First-principles data

| Formula | Space group | Case | Method | Remark | ω_max(Γ) [1/cm] | measured |
|---|---|---|---|---|---|---|
| MnAlSi | I4mm | - | BEEF-vdW | without LO-TO splitting | 490 | - |
| HfThF8 | I-4m2 | - | PET-MAD-S 1.6 (machine-learned potential) | without LO-TO splitting | 558 | - |
| CaPN | P21/m | - | r²SCAN | without LO-TO splitting | 973 | - |
| SnGeSi | P3m1 | (0001) plane strained biaxially by +2%, remaining dimensions unchanged | r²SCAN | without LO-TO splitting | 443 | - |
| Y2PdZnO6 | R-3 | - | r²SCAN | without LO-TO splitting | 643 | - |
| ZrRuNiGa | F-43m | - | BEEF-vdW | without LO-TO splitting | 208 | - |
| FeAuF6 | R-3 | at the lattice parameters of RuAuF6 | HSE06 | doubtful; without LO-TO splitting | 493 | - |
| ordered Cd0.8Hg0.2Se | R3m | - | PBEsol | without LO-TO splitting | 193 | - |
| Ba2Tl2O5 | Ima2 | - | N12 | without LO-TO splitting | 546 | - |
| ScMo5 | Cmmm | - | HSE06 | without LO-TO splitting | 297 | - |
| Mg3NCl2I | Pm | - | PBEsol | without LO-TO splitting | 616 | - |
| Mg3Au4Al | P4/mmm | - | PET-OMat-S (machine-learned potential) | without LO-TO splitting | 264 | - |
| CaAgMgSi2 | I-4m2 | on the lattice of CaAgZnSi2 | HSE06 | without LO-TO splitting | 522 | - |
| NaLaOsH6 | F-43m | - | PBEsol+D3(BJ) | without LO-TO splitting | 1923 | - |
| RuPtZnAl | F-43m | - | N12 | without LO-TO splitting | 278 | - |
| AgLa2Zn3Al4 | P-4m2 | - | PBEsol | without LO-TO splitting | 305 | - |
| LaHgHfAs3 | P2_1/m | - | MACE-MPA-0 (machine-learned potential) | without LO-TO splitting | 184 | - |
| TiCrMo | Imma | - | PET-OMat-S (machine-learned potential) | without LO-TO splitting | 383 | - |
| TaMo2C | P6_3/mmc | - | PBEsol | without LO-TO splitting | 676 | - |
| In7PAs6 | R3m | +2% uniaxial strain along [11-20], other dimensions held | SevenNet-0+D3(BJ) (machine-learned potential) | without LO-TO splitting | 306 | - |
| Ag2CuIn | Pmmm | - | PET-OMat-S (machine-learned potential) | doubtful; without LO-TO splitting | 159 | - |
| α-lead(II) oxide | P4/nmm | - | rev-vdW-DF2 | without LO-TO splitting | 396 | - |
| K2AcLaSe4 | P2/m | - | PBEsol | without LO-TO splitting | 159 | - |
| La4Pd3PtBi4 | P-43m | - | r²SCAN | without LO-TO splitting | 143 | - |
| CaCu2Ga3 | P6/mmm | - | PET-OMAD-S (machine-learned potential) | without LO-TO splitting | 247 | - |
| zirconium germanate | Pmn2_1 | - | PET-OMat-S (machine-learned potential) | without LO-TO splitting | 760 | ZrGeO4 (I41/a): highest zone-centre phonon = 802 cm⁻¹ (powder, Raman spectroscopy) |
| geikielite (magnesium titanate) | - | - | PBEsol | without LO-TO splitting | 702 | highest zone-centre phonon = 714 cm⁻¹ (powder, 293 K, Raman spectroscopy) |
| L12 Pt3In | Pm-3m | +3.6% uniaxial strain along [001], other dimensions held | PET-OMat-S (machine-learned potential) | without LO-TO splitting | 160 | - |
| Au2AgIn2Sn | P-4m2 | biaxially strained by -1.5% in the (001) plane | PBEsol | without LO-TO splitting | 156 | - |
| Ca2ZrMnO6 | Fm-3m | - | r²SCAN | not the ground state; without LO-TO splitting | 887 | - |
| CuAl | P4/mmm | - | AM05 | without LO-TO splitting | 269 | - |
| chalcopyrite copper gallium diselenide | - | external pressure of 1 GPa | PBEsol | without LO-TO splitting | 249 | CuGaSe2 (I-42d) at ambient pressure: highest zone-centre phonon = 257 cm⁻¹ (polarised infrared reflectivity) |